DFT results

Calculations on KNbO<sub>3</sub> (potassium niobium oxide) (R-3, rhombohedral) with SevenNet-0 (machine-learned potential) yield a formation energy of -2.5 eV per atom. Experiment gives KNbO3 (orthorhombic perovskite, Amm2) a formation enthalpy of -1336 kJ/mol (powder, 298 K, oxide melt solution calorimetry with thermochemical cycle).
Calculations on MgAgP (magnesium silver phosphide) (Pnma, orthorhombic) with MACE-MPA-0 (machine-learned potential) yield a lowest ω<sub>opt</sub>(Γ) (< 0 if imaginary) of 25.49 1/cm.